Calculated properties

CaNi3Si2 in P6/mmm, +2% biaxial strain in the (10-10) plane / TPSS / density of states within about 0.2 eV of the Fermi energy: 0.629 states/eV per atom
Fe6SiC2F6 in P-31m / r²SCAN+rVV10 / total magnetic moment per atom: 1.32 μ_B/atom
GeO2 in Ama2 / DFT (PBEsol) / threshold energy for strong absorption (10 per micrometer): 4.561 eV / reflectance R at λ = 589 nm: 7.439 % / optical constant n at 589 nm: 1.750 / extinction coefficient at 589 nm: 0.000 / optical constant n at 193 nm: 1.561; vs experimental value: GeO2 (amorphous): refractive index 1.607 (at 589 nm)
Rb3K2AuSb2 in R-3m / DFT-LDA / computed smallest valence-to-conduction band gap at the same k-point: 0.888 eV
W5Ag3 in C2/m / PET-OMat-S (machine-learned potential) / VRH shear modulus G: 40.53 GPa / Young's modulus (Voigt–Reuss–Hill average): 114.1 GPa / ν (Hill average): 0.407 / longitudinal sound speed in the polycrystalline material: 4.081 km s⁻¹ / polycrystalline shear wave velocity: 1.614 km s⁻¹ / Debye temperature from elastic constants: 213.5 K
Ti3PtS8 in R-3m / PET-OMat-S+D3(BJ) (machine-learned potential) / c44: 0.97 GPa / ν (Hill average): 0.340
chalcopyrite CuGaS2 / DFT (PBEsol) / c33: 119.7 GPa / c44: 52.47 GPa / ν (Hill average): 0.310 / longitudinal sound speed in the polycrystalline material: 5.551 km s⁻¹ / polycrystalline shear wave velocity: 2.913 km s⁻¹ / Debye temperature from elastic constants: 368.2 K; vs experimental value: Debye temperature 356 K (T to 0 K limit)
Ba2SrFe3O9 in P-3m1, shear strain of +0.75% between the [11-20] and [1-100] directions / r²SCAN+rVV10 / total magnetic moment per atom: 0.80 μ_B/atom
AgInTe2 in P21 / evGW0@r²SCAN / optical transition energy (median): 3.621 eV
MgHg2Zn2Te5 in C2 / PET-OMat-S (machine-learned potential) / volume: 33.4 A^3/atom
Cr5B3 in I4/mcm, at 12 GPa / HSE06 hybrid DFT / computed band-gap energy: 0.00 eV; vs experimental value: Cr5B3 (I4/mcm) at ambient pressure: band gap 0 eV (metallic, no gap)
α-PbO2-type SnO2 in Pbcn, +2.4% strain along the [001] axis, no transverse cell relaxation / HSE06 hybrid DFT / threshold energy for strong absorption (10 per micrometer): 4.889 eV / reflectance R at λ = 589 nm: 10.16 % / optical constant n at 589 nm: 1.935 / extinction coefficient at 589 nm: 0.000 / optical constant n at 193 nm: 2.164 / extinction coefficient at 193 nm: 0.356; vs experimental value: unstrained SnO2 (P42/mnm): refractive index 2 (mean index)
Ta2Mo4C3 in C2/m, -2.4% biaxial strain in the (001) plane / DFT (PBEsol) / density of states within about 0.2 eV of the Fermi energy: 0.408 states/eV per atom / E_strain: 24.17 meV per atom / mean in-plane stress σ∥ (positive = tensile): -12.94 GPa
V2InN in R3m / DFT (PBEsol) / heat of formation: -0.73 eV atom⁻¹
Mo3Ru3AgAl in Pmm2 / r2SCAN meta-GGA / density of states within about 0.2 eV of the Fermi energy: 0.906 states/eV per atom / VRH shear modulus G: 65.08 GPa / Young's modulus (Voigt–Reuss–Hill average): 178.5 GPa / ν (Hill average): 0.371 / longitudinal sound speed in the polycrystalline material: 5.599 km s⁻¹ / polycrystalline shear wave velocity: 2.536 km s⁻¹
Sc3GaAl3N7 in R3m, -1% uniaxial strain along [1-100] / r2SCAN meta-GGA / unit cell dimension a: 3.015 Å / unit-cell parameter c: 51.60 Å / D_calc: 4.672 g/cm3 / mean nearest-neighbour distance: 2.095 Å / shortest center-to-vertex distance in the Al coordination polyhedron: 2.058 Å / distance from Al to its farthest first-shell neighbor: 2.107 Å
SiPH6F in R3m / RS-DDH / computed band-gap energy: 8.15 eV
ScRuAl5 in P4/mmm / rMS-RPBEl / density of states within about 0.2 eV of the Fermi energy: 0.371 states/eV per atom
L12 PdCu3 / EAM (force field) / longitudinal sound speed in the polycrystalline material: 4.123 km s⁻¹ / polycrystalline shear wave velocity: 1.802 km s⁻¹ / Debye temperature from elastic constants: 259.9 K; vs experimental value: PdCu3 (Fm-3m): Debye temperature 323 K (calorimetric, disordered)
CaAgBi in P63mc, 4 GPa / r²SCANh (remark: doubtful) / computed band-gap energy: 0.49 eV
CaCuO2 in Cmmm / HSE06 hybrid DFT / density of states within about 0.2 eV of the Fermi energy: 0.213 states/eV per atom
Pt2Mo-type VNi2, shear strain of +3% between the [010] and [100] directions / DFT (PBEsol) / density of states within about 0.2 eV of the Fermi energy: 0.857 states/eV per atom / average vF: 3.491 10⁵ m/s / E_strain: 4.544 meV per atom / shearing stress (τ): 4.408 GPa
BaSiOSe2 in P212121 / r²SCANh / computed band-gap energy: 4.10 eV
Rh5Ge in C2/m, biaxially strained by -3% in the (001) plane / r2SCAN meta-GGA / density of states within about 0.2 eV of the Fermi energy: 1.068 states/eV per atom / E_strain: 42.68 meV per atom / mean in-plane stress σ∥ (positive = tensile): -17.75 GPa
ZnGd3O in R-3m / SevenNet-0 (machine-learned potential) / volume: 21.9 A^3/atom
La6UO12 in R-3 / PET-MAD-S 1.6+D3(BJ) (machine-learned potential) / volume: 16.3 A^3/atom; vs experimental value: volume 16.62 Å³/atom (diffraction)
Ti3SnO8 in P2, uniaxial strain ε = -0.75% along [100] / r²SCANh / computed smallest valence-to-conduction band gap at the same k-point: 3.850 eV
MoCl6 in P-31m / DD-r²SCANH / computed smallest valence-to-conduction band gap at the same k-point: 1.992 eV
Ag2CdSiS4 in I-42m / r2SCAN meta-GGA / harmonic mean of the directional hole effective masses: 0.977 m_e / VRH shear modulus G: 16.73 GPa / Young's modulus (Voigt–Reuss–Hill average): 46.17 GPa / c11: 79.42 GPa / c12: 58.00 GPa
Cs2CaZn2S4 in C2/m / DFT (PBEsol) / softest optical mode frequency at q = 0 (negative if unstable): 46.66 cm-1
Ag2NiSn in P4/nmm / PET-OMat-S (machine-learned potential) / c44: 35.81 GPa / ν (Hill average): 0.407 / longitudinal sound speed in the polycrystalline material: 3.459 km s⁻¹ / polycrystalline shear wave velocity: 1.370 km s⁻¹ / Debye temperature from elastic constants: 179.4 K
K3Na2AuO2Te in P-4m2, biaxially strained by -1% in the (001) plane / HLE17 / harmonic mean of the directional hole effective masses: 1.364 m_e